Simulation summary

With hybrid DFT (HSE06), we obtain for the (100) facet of RuCoNi in C2/m (5.2 Å slab) a calculated electronic band gap of 0.00 eV.
With r2SCAN+D3(BJ), we obtain for a Bi dopant on a Te site (site 1 of 3) in a sheet of Pt4S2Se3Te3 (1 in every 6 substituted) an energy of substitution of 0.21 eV.
With r2SCAN+rVV10, we obtain for the (100) facet of RuRh3 in I4/mmm (7.5 Å slab) a work function φ of 5.18 eV.
With DFT-PBEsol, we obtain for Sc2SbS in R3m a heat of formation of -1.43 eV per atom.
Calculations on a Cd dopant on a Sb site (8-fold site) in SrMnSb2 in P4/nmm (1 in every 16 substituted) with DFT (r2SCAN) (remark: not the ground state; doubtful) yield an energy of substitution of 0.50 eV.
Calculations on the (101) facet of Y5PdCu4 in P4/mmm (10.1 Å slab) with r2SCAN+D3(BJ) yield a surface energy of 1.70 J/m².
Calculations on the (001) facet of Pt4Cu5Al in P-1 (11.5 Å slab) with DFT (r2SCAN) yield a DOS near E_F (about ±0.2 eV) of 0.370 states/eV per atom.
Calculations on the (001) facet of BaScCuTe3 in P21/m (9.2 Å slab) with hybrid DFT (HSE06) yield an IP of 5.22 eV.
Calculations on Ba2Ca7 in P-31m with DFT-PBEsol yield a DOS near E_F (about ±0.2 eV) of 1.312 states/eV per atom.
Calculations on Y4Pd3Cu in Pmm2 with BEEF-vdW yield a DOS near E_F (about ±0.4 eV) of 0.706 states/eV per atom.
Calculations on neutral interstitial H in RbNaIrF6 in P312 (27 atoms per supercell, pure elements as reference) with r2SCAN+D3(BJ) yield a formation energy E_f of -0.13 eV.
With DFT (r2SCAN), we obtain for a Hf dopant on a Zr site in ZrVB4 in P6/mmm (1 in every 4 substituted) (remark: doubtful: two programs disagree under PBEsol) an imaginary part of the refractive index at 589 nm of 3.019.
With DFT (LDA), we obtain for a H dopant on an O site (2-fold site) in KN2O2SF5 in P21/m (1 in every 8 substituted) a total magnetization of the cell of 1 μB and a max. atomic spin moment m_s of 0.555 μB.
With DFT-PBEsol, we obtain for the (11-20) facet of YNi2Ga in R-3m (12.3 Å slab) a work function φ of 4.20 eV.
Calculations on the (110) facet of tin monosulfide (SnS) in I4/m (11.8 Å slab) with HISS yield a calculated electronic band gap of 2.10 eV. In experiments on bulk SnS (alpha-SnS, orthorhombic Pnma), the band gap is 1.05 eV.
Calculations on the (100) facet of perovskite YRuO3 (8.7 Å slab) with hybrid DFT (HSE06) yield a calculated electronic band gap of 1.53 eV. As measured, bulk YRuO3 (Pnma) has a band gap of 0.07 eV (temperature dependence of resistivity).